Simulation summary

Calculations on Cu3Ti-type Cu₃Sn (+4.5% shear, axes [010] and [100]) with BEEF-vdW yield a D(E) averaged from about 0.2 eV below to about 0.2 eV above EF of 0.273 states/eV per atom, an E_strained − E_unstrained of 4.798 meV atom⁻¹ and a τ_shear of 2.212 GPa.

With r2SCAN+rVV10, we obtain for HfTaWMo intermetallic in Pm (in the TiTaWMo lattice) a D(E) averaged from about 0.2 eV below to about 0.2 eV above EF of 0.862 states/eV per atom and a Fermi-surface average of vF of 4.841 10⁵ m/s.

With HSE06, we obtain for TaHfSi₂P₂ in P4mm (in the TaNbSi₂P₂ lattice) a D(E) averaged from about 0.2 eV below to about 0.2 eV above EF of 0.170 states/eV per atom.

Calculations on WAgGa in P4/nmm with PBEsol yield a D(E) averaged from about 0.2 eV below to about 0.2 eV above EF of 0.306 states/eV per atom, a GH of 56.58 GPa, a VRH Young's modulus of 151.2 GPa, a stiffness matrix element C11 of 249.8 GPa, a stiffness matrix element C12 of 129.3 GPa and a stiffness matrix element C13 of 119.0 GPa.

Calculations on Sc₂RuMg₂ intermetallic in I4/mmm with r2SCAN yield a D(E) averaged from about 0.2 eV below to about 0.2 eV above EF of 0.435 states/eV per atom.

Calculations on the niobium sulfide NbS₂ in R3̄m with optB88-vdW yield a D(E) averaged from about 0.2 eV below to about 0.2 eV above EF of 0.644 states/eV per atom and a Fermi-surface average of vF of 4.112 10⁵ m/s.

With WC, we obtain for Au₄Cu intermetallic in I4/mmm a D(E) averaged from about 0.2 eV below to about 0.2 eV above EF of 0.302 states/eV per atom.

With LDA, we obtain for BaCa intermetallic in Cmmm (in the BaSr lattice) a D(E) averaged from about 0.2 eV below to about 0.2 eV above EF of 1.414 states/eV per atom and a Fermi-surface average of vF of 2.346 10⁵ m/s.

Calculations on Mo₂Co₃Ag intermetallic in P6̄m2 (in the Mo₂Co₃Ni lattice) with r2SCAN-L yield a D(E) averaged from about 0.2 eV below to about 0.2 eV above EF of 0.890 states/eV per atom, a degree of spin polarisation around EF of -15.10 % and a largest single-site spin moment (m_max) of 1.130 μB.

Calculations on the zirconium telluride ZrTe₂ in R3̄m with r2SCAN+D3(BJ)+SOC yield a D(E) averaged from about 0.2 eV below to about 0.2 eV above EF of 0.240 states/eV per atom and a Fermi-surface average of vF of 4.464 10⁵ m/s.

With HSE06, we obtain for VPd₂Ni intermetallic in P4/mmm (in the VPd₂Au lattice) a D(E) averaged from about 0.2 eV below to about 0.2 eV above EF of 0.417 states/eV per atom, a degree of spin polarisation around EF of 10.93 % and a largest single-site spin moment (m_max) of 2.296 μB.

With HSE06, we obtain for RuPt intermetallic in P4/mmm a D(E) averaged from about 0.2 eV below to about 0.2 eV above EF of 1.054 states/eV per atom and a Fermi-surface average of vF of 5.836 10⁵ m/s.

Calculations on the zirconium indium silicide Zr₃In₂Si in P4/mmm with LDA+SOC yield a D(E) averaged from about 0.2 eV below to about 0.2 eV above EF of 0.620 states/eV per atom.

With TPSS, we obtain for RuRh₂Al₃ intermetallic in P4/mmm a D(E) averaged from about 0.2 eV below to about 0.2 eV above EF of 0.269 states/eV per atom.

With PBEsol+U, we obtain for EuTi2Ir2 in I4/mmm a D(E) averaged from about 0.2 eV below to about 0.2 eV above EF of 0.869 states/eV per atom, a degree of spin polarisation around EF of 14.00 % and a largest single-site spin moment (m_max) of 6.707 μB.

With LDA, we obtain for CGeSi₄ in P3m1 a D(E) averaged from about 0.2 eV below to about 0.2 eV above EF of 0.137 states/eV per atom.

With HSE06, we obtain for Nb₂CSb in R3̄m a D(E) averaged from about 0.2 eV below to about 0.2 eV above EF of 0.585 states/eV per atom and a Fermi-surface average of vF of 4.954 10⁵ m/s.

Calculations on CdY₂Ag intermetallic in P4/mmm with PBEsol yield a D(E) averaged from about 0.2 eV below to about 0.2 eV above EF of 1.011 states/eV per atom and a Fermi-surface average of vF of 2.758 10⁵ m/s.

With r2SCAN+SOC, we obtain for the barium lanthanum zirconium oxide Ba₂LaZrO₆ in C2/m (external pressure of 12 GPa) a D(E) averaged from about 0.2 eV below to about 0.2 eV above EF of 0.687 states/eV per atom.

Calculations on TiW2Sb in P42/mmc with r2SCAN yield a D(E) averaged from about 0.2 eV below to about 0.2 eV above EF of 0.490 states/eV per atom.

Calculations on SrInF6 in Fm-3m with LDA yield a D(E) averaged from about 0.2 eV below to about 0.2 eV above EF of 2.066 states/eV per atom, a GH of 12.02 GPa, a VRH Young's modulus of 33.40 GPa, a stiffness matrix element C11 of 125.1 GPa, a stiffness matrix element C12 of 13.25 GPa and a stiffness matrix element C44 of 0.74 GPa.

With LDA, we obtain for the titanium vanadium molybdenum oxide TiVMo₂O₆ in R3 (remark: doubtful) a D(E) averaged from about 0.2 eV below to about 0.2 eV above EF of 0.614 states/eV per atom, a degree of spin polarisation around EF of -31.96 % and a largest single-site spin moment (m_max) of 1.019 μB.

Calculations on VPd₂Pt intermetallic in P4/mmm (-1.6% biaxial strain parallel to (100)) with HSE06 yield a D(E) averaged from about 0.2 eV below to about 0.2 eV above EF of 0.398 states/eV per atom, a degree of spin polarisation around EF of 30.63 %, a largest single-site spin moment (m_max) of 1.695 μB, an E_strained − E_unstrained of 7.245 meV atom⁻¹ and an average in-plane stress (tensile positive) of -4.752 GPa.

With PBEsol, we obtain for NbTiCN in P6̄m2 a D(E) averaged from about 0.2 eV below to about 0.2 eV above EF of 0.447 states/eV per atom, a GH of 177.8 GPa, a VRH Young's modulus of 441.3 GPa, a stiffness matrix element C11 of 505.8 GPa, a stiffness matrix element C12 of 124.1 GPa and a stiffness matrix element C13 of 170.6 GPa. In the lab, NbTiCN (alloy, Fm-3m) shows a Young's modulus of 460 GPa (sound velocity).